PBE run on ferberite (iron(II) tungstate) (P2/c, no. 13) finished: lattice constant a = 4.724 Å, lattice constant b = 5.735 Å, lattice constant c = 4.978 Å, cell angle β = 89.30 degrees [measured: a = 4.725, b = 5.696, c = 4.95 Å (neutron powder diffraction, on the paper's own axes)]
revTPSS run on vacancy-ordered double perovskite cesium hexabromotellurate finished: formation energy = -1.15 eV/atom
vdW-DF3-opt2 run on orthorhombic GdNi (Cmcm, no. 63) (remark: in its own antiferromagnetic order) finished: magnetic moment = 0.00 μB/atom [measured: saturation moment per atom 3.7 μB (bulk magnetization)]
rev-vdW-DF2 run on tetragonal BaMn2P2 (I4/mmm, no. 139) finished: lattice constant a = 3.776 Å, lattice constant c = 12.746 Å [measured: a = 4.037, c = 13.061 Å]
rVV10 run on orthorhombic Cs2CuNbSe4 (Fddd, no. 70) finished: lattice constant a = 5.845 Å, lattice constant b = 14.517 Å, lattice constant c = 25.262 Å [measured: a = 5.804, b = 14.486, c = 25.418 Å (293 K, diffraction, on the paper's own axes)]
RPBE, Reuss's bound, as under hydrostatic pressure run on orthorhombic Mn2SiO4 (manganese(II) orthosilicate) (Pnma, no. 62) finished: bulk modulus = 37 GPa [measured: bulk modulus 128.8 GPa (ultrasonic resonance)]
r2SCAN run on orthorhombic K3Cu3Th2S7 (Cmcm, no. 63) finished: volume = 23.7 Å³/atom [measured: K3Cu3Th2S7 (Pbcn): volume 23.32 Å³/atom (273 K, diffraction)]
r2SCANh run on pyrochlore ytterbium titanate finished: lattice constant a = 9.990 Å [measured: a = 10.03 Å (pyrochlore)]
r2SCAN+rVV10 run on Heusler Co2FeGe finished: magnetic moment = 1.50 μB/atom [measured: saturation moment per atom 1.425 μB (full-Heusler)]
RPA run on scacchite (manganese chloride), at the r2SCAN+U+rVV10 geometry finished: cohesive energy = 3.26 eV per atom [measured: cohesive energy 3.5 eV per atom (heats of formation)]
MS2 run on MoF5 (C2/m) finished: spin moment of Mo = 0.46 μB
mTASK run on wurtzite CdSe (P63mc), on the r2SCAN+rVV10 structure finished: calculated least direct gap = 2.40 eV [measured: band gap 1.73 eV (bulk)]
r2SCANh run on double perovskite Ca2AlTaO6 finished: calculated least direct gap = 5.76 eV
r2SCAN+rVV10 run on orthorhombic Bi2ZnB2O7 (bismuth zinc oxyborate) (Pba2, no. 32) finished: bulk modulus = 111 GPa
B3LYP run on scheelite-type CaMoO4 (I41/a), on the r2SCAN structure finished: calculated band gap = 5.21 eV [measured: band gap 4.5 eV (tetragonal scheelite, single crystal, optical absorption)]
revPBE+D3 run on rhombohedral GdFe3(BO3)4 (gadolinium iron borate) (R32, no. 155) (remark: D3 may have made this false; in its own antiferromagnetic order) finished: magnetic moment = 0.00 μB/atom